Computed values

| Formula | Symmetry | Method | Result | measured |
|---|---|---|---|---|
| AgScP2S6 | P-31c, no. 163 | r²SCAN+D4 | formation energy -0.8 eV atom⁻¹ | - |
| CsTaS3 | P63/mmc | r2SCAN | formation energy -1.3 eV atom⁻¹ | - |
| sulvanite-type Cu3TaS4 | P-43m | HSE06 | theoretical smallest valence-to-conduction band separation at the same k-point 3.44 eV | - |
| tetragonal dizinc titanate | - | r2SCAN | atomic volume 11 A^3/atom | volume = 10.81 Å³/atom (diffraction) |
| GeIr2Se2S | Pc, no. 7 | r²SCAN+rVV10 | formation energy -0.5 eV atom⁻¹ | - |
| BaZrTeO6 | P312, no. 149 | r2SCAN | shear modulus G 37 GPa; elastic modulus 99 GPa | - |
| KInS2 | C2/c | r²SCAN+rVV10 | theoretical smallest valence-to-conduction band separation at the same k-point 2.66 eV | - |
| Ni3HgInS2 | R-3m, no. 166 | r2SCAN | atomic volume 16 A^3/atom | - |